monoclinic ordered Mg₀.₆Zn₀.₄O [C2/m] (-1.5% (010) biaxial strain) was studied in r²SCAN+D3(BJ), where its mean atomic volume equals 9.1 Å3/atom. La2CoGa [R3m] was studied in hybrid DFT (HSE06), where its mean atomic volume equals 25.9 Å3/atom. Within EAM (force field), trigonal MoTa₅ [P3̄m1] is found to have a mean atomic volume of 17.5 Å3/atom. As measured, unstrained Sr2MnO4 (I4/mmm) has a volume of 12.80 Å³/atom (diffraction). Sr2MnO4 [I4/mmm] (+1.2% biaxial strain in the (100) plane) was studied in DFT (r2SCAN) (remark: not the ground state), where its mean atomic volume equals 13.0 Å3/atom. Experimentally, unstrained ZnAl2Se4 (I-4) has a volume of 23.58 Å³/atom (diffraction). tetragonal zinc aluminum selenide (ZnAl₂Se₄) [I4̄2m] (+1% (110) biaxial strain) was studied in PBEsol+U, where its mean atomic volume equals 23.7 Å3/atom. tetragonal AlPtRhHf [I4̄m2] was studied in optB86b-vdW, where its mean atomic volume equals 15.8 Å3/atom. cubic Co₄AuSc [F4̄3m] was studied in SevenNet-l3i5 (machine-learned potential), where its mean atomic volume equals 13.4 Å3/atom. monoclinic Be₄Si₃CN₈ [C2] (uniaxial strain ∥ [001]: -2.4%) was studied in DFT (r2SCAN), where its mean atomic volume equals 8.0 Å3/atom.